Within DFT-PBE, BAlAsSb (P3m1) (at a pressure of 4 GPa) is found to have a calculated band gap of 0.00 eV.
PbBeS2 (P3m1) was studied in DFT-PBEsol, where its calculated band gap equals 0.55 eV.
Zn8S7Se (P3m1) was studied in DFT-PBE, where its calculated band gap equals 1.84 eV.
ScInAl2N4 (Pm) was studied in DFT-HSE06, where its calculated band gap equals 3.30 eV.
Within HSEsol, Ba2ZrTiO6 (P4mm) (initial space group P4mm) is found to have a calculated band gap of 3.80 eV. Measurements on Ba2ZrTiO6 (alloy, Pm-3m) find a band gap of 3.3 eV (diffuse reflectance).
Within DFT-PBE, RuSbAs (Pmn2_1) (-2% (010) biaxial strain) is found to have a calculated band gap of 0.15 eV.
Within HSEsol, BaSrRu2O6 (Imm2) is found to have a calculated band gap of 0.00 eV.
Within DFT-PBE, GaNbO4 (Pmc2_1) is found to have a calculated band gap of 2.59 eV.
Within rSCAN, ZrNiGe2 (Pmn21) (+2% biaxial strain in the (010) plane) is found to have a calculated band gap of 0.00 eV.
Within DFT-PBE, LaOs3Si2 (P6/mmm) ([11-20] axis strained uniaxially by +2%) is found to have a calculated band gap of 0.00 eV.
Within DFT-HSE06, ScAl3N4 (Pm-3m) is found to have a calculated band gap of 3.43 eV.
Within HSEsol, Sc2CS (P3m1) is found to have a calculated band gap of 2.07 eV.
Within AM05, gamma-Ge3N4 (Fd-3m) (+1.5% (001) biaxial strain, out-of-plane dimension fixed) is found to have a calculated band gap of 1.82 eV.
Within DFT-PBEsol, Ca4PSbO (I4mm) (-0.8% biaxial strain in the (001) plane) is found to have a calculated band gap of 1.06 eV.
Within PBE0@PBE, α-quartz SiO2 (P3221) is found to have a calculated band gap of 8.31 eV. In the lab, it shows a band gap of 9.0 eV (quartz, approximate).
Within optB88-vdW, a two-dimensional crystal of In2Sb2STe5 (keeping the Bi2Sb2STe5 lattice) is found to have a calculated band gap of 0.57 eV.